Computed values

Within DFT (r2SCAN), C1 N5 Ti3 V3 (P3m1, no. 156) is found to have an average volume per atom of 9 Å³ per atom.

Within vdW-DF2, Fe5 Mn2 Pt1 (P4mm, no. 99) is found to have an average DOS within approximately ±0.2 eV of the Fermi level of 1.078 states/eV per atom, a spin polarization P close to the Fermi level of 23.99 % and a largest local magnetic moment (spin contribution) of 3.077 Bohr magnetons.

Cl2 Mg2 O1 S1 (C2, no. 5) was studied in rev-vdW-DF2, where its lowest zone-center optical phonon frequency (negative if imaginary) equals -46.70 cm^-1.

Within PET-OMat-S (machine-learned potential), Ge4 Nb3 V1 Y2 (C222, no. 21) (remark: without LO-TO splitting) is found to have a highest optical phonon frequency at Γ of 293 cm^-1.

Within MACE-MPA-0 (machine-learned potential), Cd2 Mg2 Se5 Zn1 (R3m, no. 160) is found to have a bulk modulus B_0 of 62 GPa.

Ga5 Si1 Te4 (I4/m, no. 87) was studied in vdW-DF3-opt1, where its average DOS within approximately ±0.2 eV of the Fermi level equals 0.297 states/eV per atom.

Within DFT-PBEsol, Fe2 Hf1 Pd9 (P4/mmm, no. 123) (-1% biaxial strain in the (110) plane) is found to have a strain perpendicular to the (110) plane of 0.920 %.

Within MACE-MPA-0 (machine-learned potential), In3 P2 Sb1 (I4/mmm, no. 139) (remark: without LO-TO splitting) is found to have a highest optical phonon frequency at Γ of 226 cm^-1. Measurements on In3 P2 Sb1 (alloy, F-43m) find a highest zone-centre phonon of 295 cm⁻¹ (film, room-temperature Raman scattering).